Compound & Space group & Case & Functional & Result & expt. \\
\hline
NbZr3O8 & Pmm2, no. 25 & - & DFT-PBE & formation energy -3.1 eV/atom & - \\
GaAl6P7 & Cm, no. 8 & -1% biaxial strain in the (010) plane & DFT-PBEsol & mean electron effective mass 0.32 m_e & - \\
WTaTe4 & P-6m2, no. 187 & - & rev-vdW-DF2 & lattice constant a 3.605 Å; lattice constant c 13.96 Å; density 9.249 g/cm³; mean distance to the nearest neighbour 2.770 Å; shortest distance from W to its first shell of neighbours 2.749 Å; longest distance from W to its first shell of neighbours 2.749 Å & - \\
Ga3AlAs2Bi2 & Cm, no. 8 & - & DFT-PBE & formation energy -0.1 eV/atom & - \\
Mg3Zn2O5 & C2/m, no. 12 & - & DFT-PBE & computed band gap 2.5 eV & - \\
Pb3F5I & Cmc2_1, no. 36 & at 1.5 GPa & DFT (LDA) & volume 18 Å³/atom & - \\
SnSi3O8 & C2, no. 5 & - & DFT-PBE & mean distance from the Sn site to its 4 nearest neighbours 1.958 Å & - \\
Ge2Al2S5 & - & free-standing 2D crystal & DFT-r2SCAN & ionization energy 5.5 eV & - \\
Al3As2Sb & P3m1, no. 156 & on the lattice of Al3P2Sb & DFT-PBEsol & mean distance to the nearest neighbour 2.435 Å; mean distance from the As site to its 4 nearest neighbours 2.430 Å & - \\
CaCo2S4 & Fd-3m, no. 227 & - & DFT-PBEsol & formation energy -0.8 eV/atom & - \\
CsPbCl2Br & P4/mmm, no. 123 & -2% uniaxial strain along [100] & SCAN & computed smallest direct gap 1.746 eV & unstrained CsPbCl2Br (alloy, Pnma): band gap = 2.88 eV \\
BaGa2H2 & P-3m1, no. 164 & -3% uniaxial strain along [0001] & DFT-PBEsol & lowest optical phonon at the zone centre (negative if imaginary) 108.0 cm⁻¹ & - \\
WCoCu & P3_112, no. 151 & - & DFT-PBE & density of states within about 0.2 eV of the Fermi level 0.929 states/eV per atom & - \\
TaNbAsSb & Imm2 & - & PET-OMAD-S (machine-learned potential) & bulk modulus 155 GPa & - \\
Li2TiMoO6 & R3, no. 146 & -1.5% biaxial strain in the (11-20) plane & PET-OMAD-S+D3(BJ) (machine-learned potential) & energy relative to the unstrained cell 3.609 meV/atom; mean in-plane stress, positive in tension -4.062 GPa & - \\
B2NP & P-6m2, no. 187 & - & MACE-MPA-0+D3(BJ) (machine-learned potential) & bulk modulus 132 GPa & - \\